Simulation summary

crystal	space group	case	lab value	method	remark	result
Li2K2SeTe	P4mm	[110] axis strained uniaxially by -1.2%	-	hybrid DFT (HSE06)	-	calculated Eg (direct) 3.231 eV; elastic strain energy 0.511 meV/atom; uniaxial stress σ (positive in tension) -0.505 GPa
Pd3In2	P-3m1	-	-	MACE-MPA-0 (machine-learned potential)	-	elastic stiffness constant C11 96.73 GPa; elastic stiffness constant C12 105.9 GPa; elastic stiffness constant C13 50.10 GPa; elastic stiffness constant C33 162.7 GPa; elastic stiffness constant C44 16.33 GPa
ordered Mg0.2Hg0.8Se	I-4	-	-	MACE-MPA-0 (machine-learned potential)	-	lowest ω_opt(Γ) (< 0 if imaginary) 19.72 cm^-1
BaCaPtGa	R3m	-	-	hybrid DFT (HSE06)	doubtful	mean Fermi velocity ⟨vF⟩ 3.794 10⁵ m/s
ZrS2Br2	C2/m	-	-	PET-OMat-S+D3(BJ) (machine-learned potential)	-	bulk modulus K 22 GPa
Ca2OBrI	C2/m	-	-	DFT (r2SCAN)	-	directional harmonic mean hole mass ⟨1/mh*⟩⁻¹ 0.892 m0
ordered Zr0.25Ti0.75Ag	P4mm	-	-	DFT-PBEsol	without LO-TO splitting	top zone-centre optical mode 269 cm^-1
FeO (ferrous oxide)	Cmc2_1	fixed MnO cell	FeO (Fm-3m): ordered moment 4.03 μB (for Fe, for the composition Fe₀.₉₉O, at 8 K, by neutron diffraction, on a powder)	hybrid DFT (HSE06)	doubtful: it relaxed to a cell whose proportions differ from the given one's by over 8%	largest local spin magnetic moment μ_spin 3.470 μ_B
RuCrZrTa	P4mm	-	-	MACE-MPA-0 (machine-learned potential)	-	bulk modulus K 188 GPa
AuCs5O2Te	P4/mmm	-	-	DFT (LDA)	-	formation energy -1.19 eV/atom
BaAu2GeTe4	I222	-	-	hybrid DFT (HSE06)	-	calculated Eg (direct) 0.580 eV; directional harmonic mean hole mass ⟨1/mh*⟩⁻¹ 0.441 m0; VRH shear modulus G 8.65 GPa; Young's modulus (Voigt–Reuss–Hill average) 22.92 GPa; polycrystalline Poisson's ratio ν (Hill average) 0.325; speed of sound (longitudinal, polycrystalline) 2.224 km s⁻¹
TiSiC2	P3m1	-	-	N12	-	calculated band gap 0.88 eV